Computed values

Formula  Symmetry  Case  Functional  Result  lab value
NbWO₄  Cmmm  -  GGA-PBEsol  mean atomic volume 11 Å3/atom  -
Be₃ZnS₂Se₂  I4/mmm  -  GGA-PBE  ΔHf -0.3 eV/atom  -
titanium  Fm3̄m  -  GGA-PBEsol  elastic constant C44 59.22 GPa; Drude plasma energy ħω_p averaged over directions 6.077 eV; directionally averaged resistivity–mean free path product 5.211 10⁻¹⁶ Ω m²; Poisson's ratio νH in the Hill approximation 0.353; longitudinal sound speed in the polycrystalline material 5.865 km/s; transverse elastic wave velocity in the polycrystal 2.796 km/s  Ti (P63/mmc): plasma energy 2.52 eV (Drude fit by eye to infrared optical constants), Poisson's ratio 0.31 (polycrystal, 298 K), transverse speed of sound 3.12 km/s (commercially pure); Ti (phase not stated): longitudinal speed of sound 6070 m/s (polycrystal, 293 K, isotropic, unbounded solid)
SrMg₂Bi₂  P3̄m1  -  GW (G₀W₀@PBE)  calculated Eg (direct) 0.979 eV  -
Li₃Zn  Fm3̄m  -  GGA-PBE  ρ 2.163 g cm⁻³; nearest-neighbor distance averaged over all atoms 2.780 Å; a-axis length 6.420 Å; avg. NN distance at the Zn site (8 neighbors) 2.780 Å  -
Ge2PBr  -  sheet, -2% biaxial strain in its plane  GGA-PBEsol  ionization potential 5.1 eV  -
Pb₂STe  C2/m  ordered R3̄m structure  SevenNet-0 (machine-learned potential)  total-energy difference E − E(ordered C2/m) -11.48 meV/atom  -
MgGe₂ZrO₅  P3m1  +1.5% isotropic strain within the (0001) plane  optB88-vdW  directionally averaged hole effective mass (harmonic mean) 4.073 mₑ  -